DFT results

cubic antiperovskite Ca3GeO (space group Pm-3m)
functional: PBEsol
VRH shear modulus G: 52.88 GPa
polycrystalline Young's modulus (Hill): 124.0 GPa
C11: 134.5 GPa
C12: 27.26 GPa
C44: 52.39 GPa
Poisson's ratio (Voigt–Reuss–Hill average): 0.172

KPb3 (space group R-3m, #166)
functional: PET-OMAD-S (machine-learned potential)
VRH shear modulus G: 8.91 GPa
polycrystalline Young's modulus (Hill): 22.89 GPa
C11: 23.61 GPa
C12: 11.89 GPa
C13: 11.18 GPa
C33: 52.60 GPa

dicalcium magnesium disilicate (space group P-421m, #113)
functional: PBEsol
VRH shear modulus G: 35.09 GPa
polycrystalline Young's modulus (Hill): 93.47 GPa
C11: 146.2 GPa
C12: 89.31 GPa
C13: 52.71 GPa
experiment: C11 175 GPa (295 K, piezoelectric resonance), C13 66 GPa (295 K, piezoelectric resonance)

KBiZr2O6 (space group R3, #146)
functional: PBEsol
VRH shear modulus G: 63.68 GPa
polycrystalline Young's modulus (Hill): 160.6 GPa
C11: 220.6 GPa
C12: 92.65 GPa
C13: 59.47 GPa

Rb2SeBr6 (space group Fm-3m, #225), keeping the Rb2SeCl6 lattice
functional: r²SCAN
VRH shear modulus G: 16.28 GPa
polycrystalline Young's modulus (Hill): 42.73 GPa
C11: 51.85 GPa
C12: 31.12 GPa
C44: 22.03 GPa

Ca2TlGaN2 (space group P4mm, #99)
functional: SevenNet-0 (machine-learned potential)
VRH shear modulus G: 24.69 GPa
polycrystalline Young's modulus (Hill): 64.28 GPa
C11: 90.62 GPa
C12: 34.41 GPa
C13: 40.88 GPa
C33: 73.63 GPa

MnFe5Al4 (space group P4/mmm)
functional: PET-OMat-S (machine-learned potential)
VRH shear modulus G: 92.84 GPa
polycrystalline Young's modulus (Hill): 236.2 GPa
C11: 240.3 GPa
C12: 147.2 GPa
C13: 135.6 GPa
C33: 238.8 GPa

TlIrS2 (space group P63/mmc, #194), keeping the CsIrS2 lattice
functional: r²SCAN
VRH shear modulus G: 20.86 GPa
polycrystalline Young's modulus (Hill): 54.66 GPa
C11: 127.9 GPa
C12: 33.78 GPa
C13: 29.73 GPa
C33: 45.55 GPa

Ru6Al5Si (space group Cmmm, #65)
functional: PET-MAD-S 1.6 (machine-learned potential)
VRH shear modulus G: 114.0 GPa
polycrystalline Young's modulus (Hill): 289.2 GPa
Poisson's ratio (Voigt–Reuss–Hill average): 0.268
vL (polycrystal): 6.642 km s⁻¹
speed of sound (shear waves, polycrystal): 3.739 km s⁻¹
elastic-constant Debye temperature TD: 526.0 K

Ti3Fe4Ga (space group P4/mmm, #123)
functional: PBEsol
VRH shear modulus G: 102.3 GPa
polycrystalline Young's modulus (Hill): 264.0 GPa
C11: 385.0 GPa
C12: 125.3 GPa
C13: 119.8 GPa
C33: 390.5 GPa

Al2Si2O7 (space group P21/m, #11)
functional: SevenNet-0 (machine-learned potential)
VRH shear modulus G: 71.39 GPa
polycrystalline Young's modulus (Hill): 175.2 GPa
Poisson's ratio (Voigt–Reuss–Hill average): 0.227
vL (polycrystal): 7.979 km s⁻¹
speed of sound (shear waves, polycrystal): 4.741 km s⁻¹
elastic-constant Debye temperature TD: 712.5 K

FeSi-type cobalt monosilicide
functional: HSE06
VRH shear modulus G: 134.8 GPa
polycrystalline Young's modulus (Hill): 343.3 GPa
C11: 425.1 GPa
C12: 166.9 GPa
C44: 138.7 GPa
Poisson's ratio (Voigt–Reuss–Hill average): 0.274
experiment: C11 354.3 GPa (single crystal, 6.5 K, sound velocities), C12 131.3 GPa (single crystal, 300 K), C44 115.9 GPa (single crystal, 300 K)